DFT results

Within DFT-LDA, Al3 Ga1 N6 Sc2 (#8) (ε_[001] = +2%, uniaxial) is found to have a computed direct band gap of 3.146 eV. Nb1 O6 Sc1 Sr2 (#123) was studied in r²SCAN (remark: doubtful), where its hole conductivity effective mass (directional harmonic mean) equals 1.465 m0. Within GGA-PBEsol, Cl4 Cs2 Pd1 (#123) is found to have a softest optical mode frequency at q = 0 (negative if unstable) of 53.50 cm⁻¹. Within GGA-PBEsol, Al6 Ga1 N8 Y1 (#6) is found to have an E_form of -1.3 eV atom⁻¹. cubic BaZrO3 (Pm-3m) (-1.2% uniaxial strain along [111]) was studied in revPBE, where its softest optical mode frequency at q = 0 (negative if unstable) equals 96.93 cm⁻¹. Within optB88-vdW, W2V2SeTe7 (Pm) is found to have an average volume per atom of 25 Å3/atom. Ge1 Mg4 Sn1 (#123) was studied in GGA-PBEsol, where its average volume per atom equals 23 Å3/atom. Within DFT-LDA, Al1 Bi2 La1 O6 (#146) (remark: doubtful: it includes the strain energy of another functional's geometry) is found to have an E_form of -2.4 eV atom⁻¹. Ag2 Au1 Cu2 In7 (#3) (biaxially strained by -3% in the (001) plane) was studied in GGA-PBEsol, where its average volume per atom equals 19 Å3/atom. Eu1 Se1 Sr1 Te1 (#160) was studied in MACE-MPA-0 (machine-learned potential), where its isotropic shear modulus μ (Hill approximation) equals 25.39 GPa, its modulus of elasticity (Hill average) equals 62.60 GPa, its c11 equals 69.90 GPa, its c12 equals 19.95 GPa, its c13 equals 26.29 GPa and its c33 equals 66.33 GPa. Within DFT-LDA, Ga1 P1 is found to have a CBM effective mass of 0.31 m0. Experimentally, Ga1 P1 (F-43m) has an electron mass of 0.25 m_e (n-type, cyclotron mass, B along [100], pulsed-field cyclotron resonance). CrSe2 (P-3m1) (-1.5% biaxial strain in the (0001) plane) was studied in r²SCAN, where its computed band gap equals 0.0 eV. As measured, CrSe2 (1H (trigonal prismatic) monolayer, P63/mmc) has a band gap of 0.75 eV (monolayer, film, nanostructure, scanning tunneling spectroscopy).